Calculated properties

r2SCAN, harmonic gives InSn2BrCl4 (I4/mcm, no. 140) a lowest optical phonon at Γ (negative if imaginary) by r2SCAN of -20 cm⁻¹, a highest phonon at Γ without the LO shift by r2SCAN of 260 cm⁻¹, a lowest phonon among the waves that double the cell (negative if imaginary) by r2SCAN of -21 cm⁻¹, a most imaginary phonon (negative, or 0 if there is none) by r2SCAN of -21 cm⁻¹ and a top of the phonon spectrum by r2SCAN of 264 cm⁻¹. harmonic phonons (r2SCAN, with PBEsol+U's Born charges) predicts that MnTaO4 (P2_1/c, no. 14) has a lowest optical phonon at Γ (negative if imaginary) by r2SCAN of 44 cm⁻¹, a highest phonon at Γ without the LO shift by r2SCAN of 861 cm⁻¹, a lowest phonon among the waves that double the cell (negative if imaginary) by r2SCAN of -10 cm⁻¹, a most imaginary phonon (negative, or 0 if there is none) by r2SCAN of -10 cm⁻¹ and a top of the phonon spectrum by r2SCAN of 867 cm⁻¹. r2SCAN, harmonic predicts that Sr3Zn3Al (Cmcm, no. 63) has a lowest optical phonon at Γ (negative if imaginary) by r2SCAN of 44 cm⁻¹, a highest phonon at Γ without the LO shift by r2SCAN of 251 cm⁻¹, a lowest phonon among the waves that double the cell (negative if imaginary) by r2SCAN of 23 cm⁻¹, a most imaginary phonon (negative, or 0 if there is none) by r2SCAN of 0 cm⁻¹, a top of the phonon spectrum by r2SCAN of 251 cm⁻¹ and a mean phonon frequency by r2SCAN of 110 cm⁻¹. r2SCAN, harmonic predicts that Ti4MoC5 (R-3m, no. 166) (element: Mo) has a lowest optical phonon at Γ (negative if imaginary) by r2SCAN of 107 cm⁻¹, a highest phonon at Γ without the LO shift by r2SCAN of 723 cm⁻¹, a lowest phonon among the waves that double the cell (negative if imaginary) by r2SCAN of 68 cm⁻¹, a most imaginary phonon (negative, or 0 if there is none) by r2SCAN of 0 cm⁻¹, a top of the phonon spectrum by r2SCAN of 738 cm⁻¹ and a mean phonon frequency by r2SCAN of 429 cm⁻¹. r2SCAN, harmonic predicts that LaRhGa4Ge2 (P4/mmm, no. 123) has a lowest optical phonon at Γ (negative if imaginary) by r2SCAN of 41 cm⁻¹, a highest phonon at Γ without the LO shift by r2SCAN of 265 cm⁻¹, a lowest phonon among the waves that double the cell (negative if imaginary) by r2SCAN of 34 cm⁻¹, a most imaginary phonon (negative, or 0 if there is none) by r2SCAN of 0 cm⁻¹, a top of the phonon spectrum by r2SCAN of 268 cm⁻¹ and a mean phonon frequency by r2SCAN of 140 cm⁻¹. r2SCAN, harmonic gives Ti4CO5 (C2, no. 5) a lowest optical phonon at Γ (negative if imaginary) by r2SCAN of 175 cm⁻¹, a highest phonon at Γ without the LO shift by r2SCAN of 770 cm⁻¹, a lowest phonon among the waves that double the cell (negative if imaginary) by r2SCAN of 128 cm⁻¹, a most imaginary phonon (negative, or 0 if there is none) by r2SCAN of 0 cm⁻¹, a top of the phonon spectrum by r2SCAN of 770 cm⁻¹ and a mean phonon frequency by r2SCAN of 375 cm⁻¹. r2SCAN+rVV10, harmonic predicts that Y2GeTe4 (C2/m) has a lowest optical phonon at Γ (negative if imaginary) by r2SCAN of 41 cm⁻¹, a highest phonon at Γ without the LO shift by r2SCAN of 186 cm⁻¹, a lowest phonon among the waves that double the cell (negative if imaginary) by r2SCAN of 16 cm⁻¹, a most imaginary phonon (negative, or 0 if there is none) by r2SCAN of 0 cm⁻¹, a top of the phonon spectrum by r2SCAN of 199 cm⁻¹ and a mean phonon frequency by r2SCAN of 103 cm⁻¹. r2SCAN, harmonic predicts that beta-germanium nitride has a lowest optical phonon at Γ (negative if imaginary) by r2SCAN of 113 cm⁻¹, a highest phonon at Γ without the LO shift by r2SCAN of 916 cm⁻¹, a lowest phonon among the waves that double the cell (negative if imaginary) by r2SCAN of 56 cm⁻¹, a most imaginary phonon (negative, or 0 if there is none) by r2SCAN of 0 cm⁻¹, a top of the phonon spectrum by r2SCAN of 930 cm⁻¹ and a mean phonon frequency by r2SCAN of 476 cm⁻¹. Experimentally, Ge3N4 (Fd-3m) has a highest zone-centre phonon of 856 cm⁻¹ (powder, Raman spectroscopy). r2SCAN+rVV10, harmonic predicts that Sc4SbTe3 (P6_3/mmc, no. 194) (element: Te) has a lowest optical phonon at Γ (negative if imaginary) by r2SCAN of 41 cm⁻¹, a highest phonon at Γ without the LO shift by r2SCAN of 229 cm⁻¹, a lowest phonon among the waves that double the cell (negative if imaginary) by r2SCAN of 21 cm⁻¹, a most imaginary phonon (negative, or 0 if there is none) by r2SCAN of 0 cm⁻¹, a top of the phonon spectrum by r2SCAN of 229 cm⁻¹ and a mean phonon frequency by r2SCAN of 150 cm⁻¹. r2SCAN, harmonic predicts that Ba2LaNbO6 (C2/m) has a lowest optical phonon at Γ (negative if imaginary) by r2SCAN of 64 cm⁻¹, a highest phonon at Γ without the LO shift by r2SCAN of 763 cm⁻¹, a lowest phonon among the waves that double the cell (negative if imaginary) by r2SCAN of -15 cm⁻¹, a most imaginary phonon (negative, or 0 if there is none) by r2SCAN of -15 cm⁻¹ and a top of the phonon spectrum by r2SCAN of 765 cm⁻¹. r2SCAN, harmonic predicts that Ca2Pd6P3 (P-62m, no. 189) has a lowest optical phonon at Γ (negative if imaginary) by r2SCAN of 87 cm⁻¹, a highest phonon at Γ without the LO shift by r2SCAN of 335 cm⁻¹, a lowest phonon among the waves that double the cell (negative if imaginary) by r2SCAN of 56 cm⁻¹, a most imaginary phonon (negative, or 0 if there is none) by r2SCAN of 0 cm⁻¹, a top of the phonon spectrum by r2SCAN of 350 cm⁻¹ and a mean phonon frequency by r2SCAN of 179 cm⁻¹. r2SCAN, harmonic predicts that Ca5ZnO6 (C2/m, no. 12) (element: Zn) has a lowest optical phonon at Γ (negative if imaginary) by r2SCAN of 46 cm⁻¹, a highest phonon at Γ without the LO shift by r2SCAN of 499 cm⁻¹, a lowest phonon among the waves that double the cell (negative if imaginary) by r2SCAN of 30 cm⁻¹, a most imaginary phonon (negative, or 0 if there is none) by r2SCAN of 0 cm⁻¹, a top of the phonon spectrum by r2SCAN of 575 cm⁻¹ and a mean phonon frequency by r2SCAN of 285 cm⁻¹. r2SCAN, harmonic gives Ba3Nb2S7 (I4/mmm, no. 139) a lowest optical phonon at Γ (negative if imaginary) by r2SCAN of 45 cm⁻¹, a highest phonon at Γ without the LO shift by r2SCAN of 378 cm⁻¹, a lowest phonon among the waves that double the cell (negative if imaginary) by r2SCAN of 26 cm⁻¹, a most imaginary phonon (negative, or 0 if there is none) by r2SCAN of 0 cm⁻¹, a top of the phonon spectrum by r2SCAN of 468 cm⁻¹ and a mean phonon frequency by r2SCAN of 174 cm⁻¹. r2SCAN, harmonic predicts that SrGa2As2O7 (R32, no. 155) (element: O) has a lowest optical phonon at Γ (negative if imaginary) by r2SCAN of 46 cm⁻¹, a highest phonon at Γ without the LO shift by r2SCAN of 958 cm⁻¹, a lowest phonon among the waves that double the cell (negative if imaginary) by r2SCAN of 25 cm⁻¹, a most imaginary phonon (negative, or 0 if there is none) by r2SCAN of 0 cm⁻¹, a top of the phonon spectrum by r2SCAN of 985 cm⁻¹ and a mean phonon frequency by r2SCAN of 348 cm⁻¹. r2SCAN, harmonic gives ScAg2In4 (P4/mmm, no. 123) (element: Ag, at: R) a lowest optical phonon at Γ (negative if imaginary) by r2SCAN of 51 cm⁻¹, a highest phonon at Γ without the LO shift by r2SCAN of 210 cm⁻¹, a lowest phonon among the waves that double the cell (negative if imaginary) by r2SCAN of 33 cm⁻¹, a most imaginary phonon (negative, or 0 if there is none) by r2SCAN of 0 cm⁻¹, a top of the phonon spectrum by r2SCAN of 234 cm⁻¹ and a mean phonon frequency by r2SCAN of 109 cm⁻¹. r2SCAN, harmonic gives LaHfSbO6 (P312) a lowest optical phonon at Γ (negative if imaginary) by r2SCAN of 98 cm⁻¹, a highest phonon at Γ without the LO shift by r2SCAN of 660 cm⁻¹, a lowest phonon among the waves that double the cell (negative if imaginary) by r2SCAN of 25 cm⁻¹, a most imaginary phonon (negative, or 0 if there is none) by r2SCAN of 0 cm⁻¹, a top of the phonon spectrum by r2SCAN of 683 cm⁻¹ and a mean phonon frequency by r2SCAN of 347 cm⁻¹.